GGA-PBE run on TaFeP (space group Pnma) finished: net magnetic moment μ = 0.00 μB/atom
SevenNet-0 (machine-learned potential) run on hexagonal CdMnAsCl (space group P6̄m2, #187) (remark: doubtful: it includes the strain energy of another functional's geometry) finished: E_f = -0.17 eV/atom
MS2 run on Ga3AlAs4 (space group Pc) (remark: doubtful: it includes the strain energy of another functional's geometry) finished: E_f = -0.40 eV/atom
GGA-PBEsol run on cubic InTe (space group Fm3̄m, #225) finished: B0 = 49 GPa [experiment: bulk modulus = 69.7 GPa (6-coordinate)]
PET-MAD-S 1.6 (machine-learned potential) run on trigonal Nb₃MoCrN₅ (space group P3m1, #156), pressure: 3 GPa finished: volume per atom = 10.1 Å³ per atom
GGA-PBEsol run on V2SeS (space group P-6m2) finished: unit-cell parameter a = 3.195 angstrom, unit-cell parameter c = 6.276 angstrom, calculated density = 6.373 g cm⁻³, ⟨dNN⟩ = 2.387 angstrom
GGA-PBE run on h-ScN (space group P6₃/mmc, #194) finished: wavenumber of the lowest-lying optical phonon at the Brillouin zone centre (negative if imaginary) = 225.3 cm^-1
GGA-PBEsol run on S (space group Pm-3m) finished: volume per atom = 16.4 Å³ per atom [experiment: S (Fddd): volume = 25.32 Å³/atom (diffraction)]
GGA-PBEsol run on trigonal Li₃Mg₅ (space group P3m1, #156) finished: volume per atom = 21.4 Å³ per atom
GGA-PBEsol run on TiHfSi4 (space group F222) finished: calculated density = 6.317 g cm⁻³, ⟨dNN⟩ = 2.577 angstrom, unit-cell parameter a = 4.889 angstrom, length of lattice vector b = 8.369 angstrom, unit-cell parameter c = 8.704 angstrom, avg. NN distance at the Hf site (10 neighbors) = 2.729 angstrom
GGA-PBE run on rhombohedral Zr₂Nb₂MoC₅ (space group R3̄m, #166) finished: volume per atom = 11.7 Å³ per atom
r²SCAN run on tetragonal SnWO₅ (space group I4mm, #107) (remark: doubtful) finished: hole effective mass mh* harmonically averaged over directions = 1.503 m₀
HSE06@PBE run on BeO (space group Fm-3m) finished: computed VBM–CBM gap = 10.35 eV [experiment: BeO (wurtzite, P63mc): band gap = 10.63 eV (77 K, direct)]
MACE-MPA-0 (machine-learned potential) run on HfSnSi2O8 (space group I-4m2), -2.4% biaxial strain in the (001) plane (remark: without LO-TO splitting) finished: highest-frequency Γ mode without LO–TO splitting = 1005 cm^-1
GGA-PBEsol run on In2AlGaO6 (space group R3), -1% biaxial strain in the (0001) plane finished: strain energy = 3.061 meV per atom, average in-plane stress (σxx + σyy)/2 (tensile > 0) = -4.374 GPa
r²SCAN run on orthorhombic CdFeNiO₄ (space group Cmcm, #63) finished: computed band gap on the k-point mesh, which may exceed the true gap (0 if below 0.1 eV) = 0.59 eV
r2SCAN+D3(BJ) run on orthorhombic GeS₂ (space group Ibam, #72), -1.2% isotropic strain within the (001) plane finished: maximum first-shell bond length around germanium = 2.226 angstrom, perpendicular strain ε⊥ along the (001) normal = 0.036 %
PBE+D3(BJ) run on rhombohedral PbSiAs₂ (space group R3m, #160) finished: calculated density = 5.641 g cm⁻³, ⟨dNN⟩ = 2.458 angstrom, unit-cell parameter a = 3.882 angstrom, unit-cell parameter c = 26.06 angstrom, avg. NN distance at the Si site (4 neighbors) = 2.429 angstrom
DFT-LDA run on tetragonal MgHfO₃ (space group P4mm, #99) finished: average electron effective mass = 0.39 m₀
GGA-PBEsol run on ZrSnS4, sheet, +3% uniaxial strain in its plane, at right angles to a shortest lattice vector finished: valence band maximum below the vacuum level = 6.48 eV
GGA-PBEsol run on monoclinic SnGeSi₄N₈ (space group Pm, #6) finished: unit-cell parameter a = 7.755 angstrom, length of lattice vector b = 3.018 angstrom, unit-cell parameter c = 7.905 angstrom, calculated density = 4.243 g cm⁻³, ⟨dNN⟩ = 1.762 angstrom, conventional unit-cell parameter β = 118.4 degrees
GGA-PBEsol run on wurtzite InP (space group P63mc), +1.6% uniaxial strain along [1-100] finished: volume per atom = 25.6 Å³ per atom [experiment: unstrained InP (F-43m): volume = 25.27 Å³/atom (diffraction)]
GGA-PBE run on hexagonal Dy₂Mn₁₂P₇ (space group P6̄, #174) finished: volume per atom = 12.8 Å³ per atom
r²SCAN run on monoclinic ScCu₂InO₄ (space group C2/m, #12) finished: E_f = -1.97 eV/atom